SevenNet-l3i5 (machine-learned potential) run on Rh2Cu7 (space group P-31m) (remark: without LO-TO splitting) finished: ω_max(Γ) = 249 cm-1
SevenNet-0 (machine-learned potential) run on cubic UNi₄In intermetallic (space group F4̄3m, No. 216) finished: V/N = 14.3 Å³ per atom
r2SCAN+D3(BJ) run on C9H5N (space group P-1), -1.5% biaxial strain in the (010) plane finished: V/N = 10.6 Å³ per atom; vs measured: unstrained C9H5N (P-1): volume 11.57 Å³/atom (173 K, diffraction)
HISS run on tetragonal Co₅Al intermetallic (space group P4/mmm, No. 123), on the lattice of Pt5Al finished: theoretical band gap E_g = 0.00 eV
HSE06 hybrid DFT run on tetragonal Ni₂Nb₂Si₃Ge (space group P4mm, No. 99) finished: E_form = -0.22 eV/atom
RPA@PBEsol run on cubic VIr intermetallic (space group Pm3̄m, No. 221) (remark: doubtful: it includes the strain energy of another functional's geometry) finished: E_form = -0.28 eV/atom
PET-OMat-S (machine-learned potential) run on trigonal CoNi₂Al₃ intermetallic (space group P3̄m1, No. 164) finished: c44 = 52.51 GPa, ν_VRH = 0.334, isotropic aggregate V_P = 6.333 km/s, transverse wave speed c_T in a polycrystalline solid = 3.163 km/s, Debye temperature from elastic constants = 462.5 K
HSE06 hybrid DFT run on tetragonal molybdenum aluminum germanide (MoAlGe) (space group I4mm, No. 107) (remark: without LO-TO splitting) finished: ω_max(Γ) = 335 cm-1
HSE06 hybrid DFT run on monoclinic ordered Mg₀.₂₅Zn₀.₇₅Se (space group Cm, No. 8), Cm order with 46% unlike pairs finished: theoretical band gap E_g = 2.61 eV
r2SCAN meta-GGA run on tetragonal FePt₅ intermetallic (space group P4/mmm, No. 123), spins up-up-down finished: D(E) averaged from about 0.4 eV below to about 0.4 eV above E_F = 1.098 states/eV per atom, spin polarization P close to the Fermi level = -3.24 %, largest on-site spin moment = 3.345 μB, energy difference E − E(ferromagnetic start) = 98.51 meV per Fe atom
WC run on SrSnZr2O6 (space group R3), at 4 GPa finished: CBM effective mass = 0.75 m0
HISS+SOC run on tetragonal tantalum phosphide (space group I4₁md, No. 109), +0.8% uniaxial strain along [110] finished: theoretical band gap E_g = 0.00 eV; vs measured: unstrained TaP (I41md): band gap 0 eV (metallic, no gap)